Simulation summary

W2P (P2_1/m); DFT-r2SCAN; B_0 281 GPa
Na2LiSbTe3 (P2_13); DFT-HSE06; calculated minimum direct energy gap 2.05 eV
NbGa2 (Pnma); DFT-r2SCAN; B_0 143 GPa
hafnia (HfO2) (Pbca), pH: 7; a Pourbaix diagram (r2SCAN, with tabulated energies of ions and oxides); Pourbaix decomposition energy at pH 7 and 1.23 V 0.00 eV atom⁻¹; dissolved plus gaseous atom fraction on an O- and H-free basis (pH = 7, E = 1.23 V) 0.00 %; volume ratio of oxygen-containing solid products to the parent phase at pH 7 and 1.23 V 0.0
Ba2BeSiO2N2 (Cmc21); G0W0 from r2SCAN; calculated G0W0 band gap 4.42 eV
LuAl26B54 (R-3m); DFT-PBEsol; formation energy from the elements -0.09 eV atom⁻¹
Cs3NaW2S8(0001) (P-3m1), against: water; HSE06, as a correction to r2SCAN+rVV10; HSE06-calculated ionization energy (IE) 6.05 eV; HSE06 electron affinity 3.15 eV
YHfTaO6 (P2_12_12_1); DFT-HSE06; calculated energy gap 5.84 eV
Ge4Si4B9As8N9 (P3m1); DFT-r2SCAN; mass density 3.47 g/cc; decomposition energy (negative if stable) 17 meV atom⁻¹; cohesive energy (E_coh) 5.34 eV atom⁻¹
Mg3SbN (Pm-3m); DFT-r2SCAN; mean atomic volume 16.4 A^3/atom
CoNi2Al3Si4 (I4/mmm), hydrogen interstitial (H_i); DFT-r2SCAN; change in total magnetization of the cell upon insertion of one H atom 0.00 Bohr magnetons
AcGe (Cmcm), (010) surface; DFT-r2SCAN; specific surface energy 0.65 J m⁻²
FeGa7(BAs4O16)(AsO4)5 (C2); DFT-r2SCAN; shear modulus μ 24 GPa; elastic modulus (E) 60 GPa
TaNb3In10 (Amm2); DFT-r2SCAN; shear modulus μ 62 GPa; elastic modulus (E) 155 GPa
Sc2VO4 (P-1); DFT-r2SCAN; B_0 172 GPa
K3LuF6(111) (Ia-3); DFT-r2SCAN; ionisation energy 6.81 eV
Fe2VSi (Fm-3m); DFT-r2SCAN; B_0 208 GPa
Ti12V24CuC30 (C2/m), no spin; DFT-r2SCAN; calculated energy gap 0.00 eV
Hf15Ge16 (Cm), (110) surface; the study of adsorption in HSE06 (starting from r2SCAN's structures) (remark: on one of two sides that nearly tie); HSE06 adsorption energy of H -0.23 eV; HSE06 adsorption energy of H relative to that of N 0.71 eV
PdCu3 (P6_3/mmc); DFT-r2SCAN; calculated energy gap 0.00 eV; vs measured: PdCu3 (Fm-3m): band gap = 0 eV (a metal, no gap)
Hf3WC4 (R-3m); DFT-r2SCAN; mass density 13.49 g/cc; decomposition energy (negative if stable) 17 meV atom⁻¹; cohesive energy (E_coh) 8.03 eV atom⁻¹; N(E_F) 0.06 per eV per atom
Sr2ZrTiS6 (P2_1/c); r2SCAN+rVV10; mass density 3.78 g/cc; decomposition energy (negative if stable) 26 meV atom⁻¹; cohesive energy (E_coh) 5.30 eV atom⁻¹
HfGe7O16 (Fmmm); DFT-r2SCAN; mass density 6.71 g/cc; decomposition energy (negative if stable) 57 meV atom⁻¹; cohesive energy (E_coh) 5.30 eV atom⁻¹
Sc3SiB6 (Pmma); DFT-PBEsol; mean atomic volume 10.7 A^3/atom
Re2O7 (P21/c); DFT-r2SCAN; net magnetic moment μ 0.00 μB per atom
MnO(SO4) (C2/c), (110) surface; r2SCAN+U+rVV10 (remark: edges about 0.9 eV higher on a face of like energy); semi-local DFT ionization potential (IP) 8.72 eV; semi-local DFT electron affinity (EA) 7.68 eV
Ba3HfO5 (I4/mcm); DFT-HSE06; formation energy from the elements -2.93 eV atom⁻¹
RuP4O11 (P-1); DFT-HSE06; calculated minimum direct energy gap 3.70 eV; calculated band gap in the presence of spin-orbit coupling 3.64 eV
Ti6Re2Os3Hg5 (Pmmm); r2SCAN+rVV10; formation energy from the elements -0.42 eV atom⁻¹
LiNb2O5 (Cmcm); DFT-r2SCAN; mean atomic volume 12.5 A^3/atom
GdMgAlO4 (P2_1/c), hydrogen interstitial (H_i); DFT-r2SCAN; ΔV on adding one H atom 2.7 Å3; change in total magnetization of the cell upon insertion of one H atom 0.51 Bohr magnetons
SrSiAs2 (I-42d); DFT-r2SCAN; calculated energy gap 1.16 eV